[DFT (LDA)] GaBiO3 [Pmc2_1, no. 26] (remark: doubtful: it includes the strain energy of another functional's geometry): ΔEf = -1.87 eV atom⁻¹
[DFT-HSE06] Ga3Mo [Pm-3m, no. 221]: calculated E_gap = 0.00 eV
[DFT-r2SCAN] Y3MgO [Pm-3m, no. 221]: ΔEf = -1.33 eV atom⁻¹
[DFT-HSE06] AgCsSe [P4/nmm, no. 129]: ρ = 5.667 g/cm³, mean nearest-neighbour distance = 3.075 Å, unit-cell edge length a = 4.743 Å, lattice parameter c = 8.329 Å, mean bond length between the Cs site and its 9 nearest neighbours = 3.673 Å
[DFT-HSE06] BeS [P42/mnm]: ΔEf = -1.14 eV atom⁻¹; vs lab value: BeS (zincblende, F-43m): formation enthalpy = -56 kcal/mol, or -1.21 eV/atom (298.15 K, solution calorimetry)
[MS1] NaKTl2Br4 [Cmmm]: ΔEf = -1.34 eV atom⁻¹
[PBEsol+D3] AuBa2P [Fm-3m, no. 225]: atomic volume = 28.8 Å^3/atom
[DFT-PBEsol] Ti3AuN [P63/mmc]: average DOS within approximately ±0.2 eV of the Fermi level = 0.856 states/eV per atom, GH = 77.94 GPa, Young's modulus E in the Hill approximation = 203.0 GPa, c11 = 301.0 GPa, c12 = 120.3 GPa, c13 = 95.29 GPa
[PET-OMAD-S (machine-learned potential)] CaMgPd2Ge2 [P-3m1]: c44 = 29.77 GPa, νH = 0.293, polycrystalline longitudinal sound velocity = 4.569 km/s, vt (polycrystal) = 2.471 km/s, elastic Debye temperature θD = 310.8 K
[r2SCAN+D3(BJ)-ATM] ZrHfGe2O8 [I-4m2, no. 119]: ΔEf = -2.82 eV atom⁻¹
[MACE-MPA-0+D3(BJ) (machine-learned potential)] TiZr2S3H3Cl3 [Cm, no. 8]: ΔEf = -1.35 eV atom⁻¹
[DFT-r2SCAN] GaAgSiSe4 [I-4, no. 82], at the lattice parameters of AgInSiSe4: static dielectric constant = 9.7
[TASK] RbYSeTe [R3m]: electron effective mass m* = 0.59 m_e
[DFT-HSE06] TaSnAsO6 [P312, no. 149]: calculated min. direct gap = 2.892 eV, hole effective mass (harmonic mean over directions) = 1.499 m_e
[DFT-PBEsol] TaAu [P4/nmm], 4 + 4 superlattice: ΔEf = -0.09 eV atom⁻¹
[HSE06+D3] InSiS3 [P-31m, no. 162]: unit-cell edge length a = 6.190 Å, lattice parameter c = 6.707 Å, ρ = 3.568 g/cm³, mean nearest-neighbour distance = 2.235 Å
[DFT-PBEsol] CuScSTe [C2/m, no. 12]: atomic volume = 21.0 Å^3/atom
[GW (G0W0 from r2SCAN)] Al2InScN4 [C2/m, no. 12], (100) biaxial strain, ε = +0.8%: calculated E_gap = 3.29 eV
[DFT-PBEsol] Mo2Al [Cmcm] (remark: without LO-TO splitting): highest optical phonon frequency at Γ = 356 cm-1
[DFT-HSE06] NaK2RbBr4 [P2/m, no. 10], +3% biaxial strain parallel to (001), zero out-of-plane strain: calculated E_gap = 5.14 eV
[DFT-HSE06] SnZr4C2Sb [P-6m2, no. 187]: average DOS within approximately ±0.2 eV of the Fermi level = 0.380 states/eV per atom
[TM] Cu3Au-type Ni3Mn: atomic volume = 11.0 Å^3/atom; vs lab value: volume = 11.60 Å³/atom (diffraction)
[DFT-PBEsol] Au7Ge [Fm-3m] (remark: without LO-TO splitting): highest optical phonon frequency at Γ = 151 cm-1
[GLLB-SC] GaAl2N3 [Imm2]: calculated E_gap = 5.15 eV; vs lab value: GaAl2N3 (alloy, P63mc): band gap = 4.87 eV (film, optical transmittance and reflectance)
[MACE-MPA-0 (machine-learned potential)] BiSn3Al2Au4Sb2 [I-42m, no. 121] (remark: without LO-TO splitting): highest optical phonon frequency at Γ = 186 cm-1
[DFT-r2SCAN] Mg2Sr3BaAs4 [Cm, no. 8], -0.75% axial strain in the [001] direction: maximum first-shell Ba–neighbour separation r_max = 3.443 Å, mean lateral strain ε_lat = 0.222 %
[HISS] Al2SrS4 [I422, no. 97], at the lattice parameters of BaAl2S4: lowest zone-centre optic mode frequency (negative when imaginary) = 47.20 cm-1
[optPBE-vdW] CuPd2Fe [P4/mmm, no. 123]: total magnetic moment per atom = 0.88 Bohr magnetons per atom
[r2SCAN+D3(BJ)] Nb3SeO8 [C2/m, no. 12]: average DOS within approximately ±0.4 eV of the Fermi level = 0.568 states/eV per atom
[DFT-HSE06] GaCaH5 [P2_1, no. 4], +3% biaxial strain parallel to (001), zero out-of-plane strain: calculated E_gap = 3.36 eV
[rev-vdW-DF2] SiAsS [P-1], +2.4% uniaxial strain along [100], other dimensions held (remark: without LO-TO splitting): highest optical phonon frequency at Γ = 517 cm-1
[rev-vdW-DF2] GaNbSc [P4/nmm, no. 129] (remark: doubtful: the cell isn't fully relaxed): ΔEf = -0.45 eV atom⁻¹